[MS2] Pt4Pd2GeSi2 (Immm, no. 71), under uniaxial strain of +3% in the [010] direction, other dimensions fixed: density of states within about 0.2 eV of the Fermi level = 0.322 states/eV per atom
[GLLB-SC] CdZnSSe (Pmm2), +0.8% biaxial strain in the (001) plane: hole mass (harmonic mean over directions) = 0.324 m_e
[vdW-DF] TaWSe4 (P-3m1, no. 164) (remark: doubtful: it includes the strain energy of another functional's geometry): energy of formation = -0.51 eV/atom
[PBEsol] Ba2SrTi3O9 (P4mm, no. 99), (001)-plane biaxial strain: +1.6%: lattice constant a = 4.000 Å, lattice constant c = 11.78 Å, density = 5.725 g/cm³, mean distance to the nearest neighbour = 2.108 Å, shortest distance from O to its first shell of neighbours = 1.851 Å, longest distance from O to its first shell of neighbours = 2.002 Å
[PBEsol] Ga2AlP2As (I-4m2, no. 119): lowest optical phonon at the zone centre (negative if imaginary) = 84.25 cm⁻¹
[rev-vdW-DF2] mercury(I) tungstate (C2/c, no. 15): hole mass (harmonic mean over directions) = 0.581 m_e
[PBEsol] VTaGe4 (Pmc21, no. 26), uniaxial strain ∥ [001]: +2%: volume = 16.0 Å³/atom
[PBE0] ScGa3N4 (Pm-3m, no. 221): computed band gap = 2.04 eV
[r2SCAN] TaNbO5 (Pm, no. 6), P = 3 GPa: lattice constant a = 3.824 Å, lattice constant b = 3.843 Å, lattice constant c = 6.765 Å, density = 6.148 g/cm³, mean distance to the nearest neighbour = 1.916 Å, shortest distance from Ta to its first shell of neighbours = 1.922 Å
[r2SCAN] Ge5Si11 (Pm, no. 6), (001)-plane biaxial strain: -1%: volume = 20.5 Å³/atom
[MACE-MPA-0 (machine-learned potential)] SnGe3Si2N8 (Pm, no. 6), uniaxial strain ∥ [100]: -1.5%: energy relative to the unstrained cell = 1.511 meV/atom, uniaxial stress, positive in tension = -2.578 GPa
[HSE06@PBE] Li2SrNb2O7 (Cmcm, no. 63), uniaxial strain ∥ [010]: -1.5%: computed smallest direct gap = 3.749 eV
[PBEsol] InOF (Fddd), +2.25% shear strain between [100] and [010]: lowest optical phonon at the zone centre (negative if imaginary) = -40.36 cm⁻¹
[HSE06@PBE] LiSbS3 (R3c, no. 161): computed band gap = 1.05 eV
[r2SCAN] layered lithium cobaltate (R-3m, no. 166): volume = 7.9 Å³/atom; vs experiment: volume = 8.04 Å³/atom (298 K, diffraction)
[revPBE] Hf3Zr2N5 (R-3m, no. 166) (remark: doubtful: it includes the strain energy of another functional's geometry): energy of formation = -1.57 eV/atom
[MACE-MPA-0+D3(BJ) (machine-learned potential)] Ga2Al5As7 (C2, no. 5), C2-ordered, unlike-pair fraction 43%: energy of formation = -0.40 eV/atom
[LDA] GeSi2N4 (Pm, no. 6), P = 1.5 GPa (remark: doubtful): mean electron mass = 0.56 m_e
[r2SCAN] Pd6GeBi (R-3m, no. 166), (0001)-plane biaxial strain: +3% (remark: doubtful): energy relative to the unstrained cell = 19.40 meV/atom
[PBEsol] LaY3O6 (P3m1): mean electron mass = 0.98 m_e
[PBEsol] In2Ga3AlN6 (Cm, no. 8), (001)-plane biaxial strain: -3%: mean electron mass = 0.14 m_e
[r2SCAN] Ga3AlSb2As2 (Pmm2, no. 25), (100)-plane biaxial strain: +3%: volume = 27.0 Å³/atom
[r2SCAN+D3(BJ)] TiMo3S8 (P-6m2), -2% biaxial strain in the (0001) plane: volume = 17.5 Å³/atom
[PBE] Ga4P3As (Amm2, no. 38), P = 1.5 GPa: hole mass (harmonic mean over directions) = 0.172 m_e
[PBE] hafnium(IV) silicate (R-3m, no. 166): density = 3.305 g/cm³, mean distance to the nearest neighbour = 1.748 Å, lattice constant a = 5.551 Å, lattice constant c = 30.57 Å, mean distance from the Hf site to its 4 nearest neighbours = 1.914 Å; vs experiment: HfSiO4 (zircon type (hafnon), I41/amd): density = 6.95 g/cm³ (synthetic)
[PBEsol] CaSnF2I2, free-standing 2D crystal: mean in-plane Young's modulus of the sheet = 54.75 N/m
[PBEsol] HfSiC2 (P3m1, no. 156): lowest optical phonon at the zone centre (negative if imaginary) = 25.84 cm⁻¹
[LDA] Ti3NiSi4 (Pm, no. 6), under uniaxial strain of +1.5% in the [010] direction, other dimensions fixed: density of states within about 0.2 eV of the Fermi level = 0.494 states/eV per atom, energy relative to the unstrained cell = 1.968 meV/atom, uniaxial stress, positive in tension = 3.385 GPa
[LDA] RhSn (P213, no. 198), uniaxial strain ∥ [110]: +1% (remark: doubtful): density of states within about 0.2 eV of the Fermi level = 0.235 states/eV per atom
[LDA] HfTe2 (P-3m1): lowest optical phonon at the zone centre (negative if imaginary) = 103.4 cm⁻¹
[PBE] BaSrHf2O6 (P4/mmm, no. 123), P = 5 GPa (remark: doubtful): hole mass (harmonic mean over directions) = 1.294 m_e
[MACE-MPA-0 (machine-learned potential)] Ba2BeO3 (Cmce): volume = 16.2 Å³/atom